beta′-NbRu, -0.5% uniaxial strain along [110]; DFT-PBEsol (remark: without LO-TO splitting); highest Γ-point phonon frequency 162 cm^-1
tetragonal O4SiV (space group I41md, No. 109); AM05; largest local magnetic moment (spin contribution) 0.773 Bohr magnetons
orthorhombic GeIrNiSi (space group Pmn21, No. 31), +4.5% shear strain between [010] and [001]; DFT-PBE; density of states within about 0.2 eV of the Fermi energy 0.190 states/eV per atom
orthorhombic BiSbSr4 (space group Cmcm, No. 63); PBE+D3(BJ); formation energy per atom -0.8 eV/atom
orthorhombic CoFe2Mn (space group Pmmm, No. 47); DFT-r2SCAN (remark: doubtful: it includes the strain energy of another functional's geometry); formation energy per atom 0.2 eV/atom
rhombohedral GaInSe2 (space group R3m, No. 160); DFT (LDA); lowest optical phonon frequency at Γ (imaginary shown as negative) 45.56 cm^-1
rhombohedral AgNa7O4 (space group R-3m, No. 166); PBE+D3(BJ); calculated electronic band gap 0.9 eV
hexagonal AlNiS7Y3 (space group P63, No. 173), no spin; DFT (LDA) (remark: doubtful: it includes the strain energy of another functional's geometry); total energy minus that of the run with ferromagnetic starting moments 41.30 meV per Ni atom
monoclinic SSeSn4Te2 (space group C2/m, No. 12); DFT-PBE; calculated electronic band gap 0.0 eV
trigonal C3Si5 (space group P3m1, No. 156); DFT-PBEsol; density 3.202 g/cm3; average nearest-neighbor distance ⟨d_NN⟩ 1.886 Å; cell length a 2.736 Å; cell parameter along the c axis 14.11 Å; ⟨d⟩ from the C site to its 4 NNs 1.749 Å
trigonal Ba2O9SrZr3 (space group P-3m1, No. 164); rigid-ion Morse (force field); atomic volume 15 Å³/atom
PdCu2AuSn2 (space group I4mm); PET-OMat-S (machine-learned potential); lowest optical phonon frequency at Γ (imaginary shown as negative) 43.75 cm^-1
Ge3Sn (space group P-4m2); DFT-PBE; Debye temperature from elastic constants 281.4 K
rhombohedral GeO3Ti (space group R-3, No. 148), -2% biaxial strain in the (0001) plane; DFT-PBEsol; hole eff. mass (directional harmonic avg.) 0.562 m_e
rhombohedral C3Hf2NZr2 (space group R-3m, No. 166); PET-OMat-S (machine-learned potential); C44 170.4 GPa; Poisson's ratio from the Hill-averaged bulk and shear moduli 0.209; longitudinal sound velocity v_l (polycrystalline) 6.824 km/s; transverse wave speed c_T in a polycrystalline solid 4.140 km/s; Debye temperature from elastic constants 585.2 K
Au7Cu3 (space group C2), -3% biaxial strain in the (100) plane; EAM (force field); atomic volume 15 Å³/atom
monoclinic Mg2N4SiSn (space group C2, No. 5), at 12 GPa; DFT-PBE; atomic volume 12 Å³/atom
MgO; DFT (LDA); formation energy per atom -3.1 eV/atom; vs observed: formation enthalpy -601.6 kJ/mol, or -3.118 eV/atom (298 K, microcrystal)
monoclinic Ge2N4Si (space group P21/m, No. 11), -0.8% biaxial strain in the (010) plane; SevenNet-l3i5+D3(BJ) (machine-learned potential); atomic volume 12 Å³/atom
hexagonal In2NP (space group P-6m2, No. 187); PBE+D3(BJ); density 5.427 g/cm3; average nearest-neighbor distance ⟨d_NN⟩ 2.325 Å; cell length a 4.027 Å; cell parameter along the c axis 5.984 Å; ⟨d⟩ from the In site to its 3 NNs 2.325 Å
trigonal CaNb2O9Sr3 (space group P-3m1, No. 164); DFT-PBE; atomic volume 15 Å³/atom
monoclinic Cd4SeTe3 (space group Pm, No. 6); DFT-PBEsol; atomic volume 33 Å³/atom
carobbiite (FK), +1% uniaxial strain along [111]; CHGNet 0.3.0 (machine-learned potential); atomic volume 21 Å³/atom; vs observed: unstrained FK (Fm-3m): volume 19.11 Å³/atom (diffraction)
monoclinic C2SiW (space group Cm, No. 8), +1% uniaxial strain along [100], other dimensions held; DFT-r2SCAN; average nearest-neighbor distance ⟨d_NN⟩ 1.925 Å; distance from carbon to the closest atom in its first coordination shell 1.836 Å; longest C–neighbour distance in the first coordination sphere 2.182 Å
tetragonal Cu2Ni (space group I4/mmm, No. 139); DFT-PBE; average electron speed at the Fermi level 4.402 10⁵ m/s
cubic NdSe (space group Fm-3m, No. 225), on the lattice of NdTe; DFT-PBE; total magnetic moment per atom 1.9 Bohr magnetons per atom
Zn2CdHgS4 (space group P-42m); DFT-PBE; effective mass of electrons 0.11 m_e
LiFeN (space group P63mc), -0.75% uniaxial strain along [0001]; DFT-PBEsol; lowest optical phonon frequency at Γ (imaginary shown as negative) 64.12 cm^-1
hcp Cd (space group P63/mmc), at 2 GPa; DFT-PBEsol; lowest optical phonon frequency at Γ (imaginary shown as negative) 43.07 cm^-1
trigonal Al3BIn2N6 (space group P3m1, No. 156); PBE0; calculated electronic band gap 1.8 eV
tetragonal Ba2O6PbTi (space group P4/mmm, No. 123); DFT-PBE; atomic volume 15 Å³/atom
trigonal AlInN2 (space group P3m1, No. 156); DFT-PBE (remark: doubtful); static dielectric constant ε_0 11